- magnesium copper oxide (MgCuO2) (P4mm), 4 GPa: rev-vdW-DF2 ΔV/V_0 -9.093 %
- tin magnesium sulfide (Sn2MgS3) (P4/nmm): HSE06@PBE calculated E_gap 0.86 eV
- pyrochroite MnH2O2 (P-3m1): HSE06 (remark: not the ground state) max. atomic spin moment m_s 4.296 μ_B [observed: ordered moment 4.95 μB (for Mn, at a low temperature)]
- tantalum molybdenum selenide (TaMo3Se8) (Imm2), (010) plane strained biaxially by -1%: GFN1-xTB (tight binding) D(E) averaged from about 0.4 eV below to about 0.4 eV above E_F 0.307 states/eV per atom, ΔE vs. the undeformed cell 1.998 meV atom⁻¹, mean in-plane stress σ_∥ (positive = tensile) -1.704 GPa
- HfZrCSe (R3m), (0001) plane strained biaxially by -1.2%: WC (remark: doubtful) Fermi velocity averaged over the Fermi surface 5.429 10⁵ m/s
- Ga2PAs (P-4m2): PW91 average electron effective mass 0.05 mₑ
- SnGeSi (C2/m), (001) plane strained biaxially by +1%: PBEsol+SOC calculated E_gap 0.00 eV
- In4Ga3AlN8 (P-4): PBEsol calculated smallest valence-to-conduction band gap at the same k-point 0.576 eV
- intermetallic Hg5Sn (R32), uniaxial strain ∥ [0001]: -1.5%: PBE a 5.967 Å, c lattice constant 15.69 Å, theoretical density 11.55 g/cm³, average nearest-neighbor distance 3.241 Å, shortest Hg–X distance (X in the first shell) 3.238 Å, distance from Hg to its farthest first-shell neighbor 3.599 Å
- lithium iron hafnium oxide (LiFeHf2O6) (Amm2): HSE06 (remark: not the ground state) max. atomic spin moment m_s 4.139 μ_B
- intermetallic IrNi5Cu2Al8 (Cmmm), uniaxial strain ∥ [100]: -1.2%: PET-OMat-S (machine-learned potential) cell volume per atom 12.5 Å3/atom
- sodium manganese cobalt oxide (Na14MnCoO9) (P3): PBE+U magnetic moment per atom 0.32 μ_B/atom
- intermetallic MoAg (P2_1/m): PBE D(E) averaged from about 0.2 eV below to about 0.2 eV above E_F 0.530 states/eV per atom
- BaSrSb4O12 (P2/m): PBE shortest Ba–X distance (X in the first shell) 2.694 Å, distance from Ba to its farthest first-shell neighbor 2.697 Å
- Ga2Al2SbAs3 (R3m), (11-20) plane strained biaxially by +1.5%: PBEsol ΔE vs. the undeformed cell 4.433 meV atom⁻¹, mean in-plane stress σ_∥ (positive = tensile) 1.985 GPa
- intermetallic Pd3Ta (I4/mmm), in the Pd3Cu lattice: EAM (force field) (remark: without LO-TO splitting) maximum zone-center phonon frequency (no LO-TO splitting) 255 1/cm